Crystal, Symmetry, Theory, Calculated E_gap [eV], expt.
BaSi2O2N2, "Pbcn, No. 60", r²SCAN+rVV10, 3.5, BaSi2O2N2 (phase not stated): band gap 6.6 eV
Bi2TiO5, Cmc21, r2SCAN, 3.1, -
löllingite-type RuAs2, -, r2SCAN, 0.6, "band gap 0.69 eV (powder, temperature-dependent resistivity)"
NaWO3, "Pm-3m, No. 221", r2SCAN, 0.0, -
Li4TiO4, Cmcm, an optimally tuned hybrid, 7.8, -
GdUSe4, "Imm2, No. 44", HSE06, 0.0, -
Rb2Sr3I8, "C2/m, No. 12", HSE06, 5.0, -
K6MnS4, "P63mc, No. 186", r2SCAN, 2.0, -
Gd(C6H4O3N)(SO4)·2H2O, "P-1, No. 2", r²SCAN+rVV10, 3.2, -
LaPtGe, I41md, r2SCAN, 0.0, "band gap 0 eV (a metal, no gap)"
SrBi2O6, "P-31m, No. 162", r2SCAN, 1.8, optical gap 1.93 eV (diffuse reflectance)
TiSnO4, "P-421m, No. 113", HSE06, 3.5, -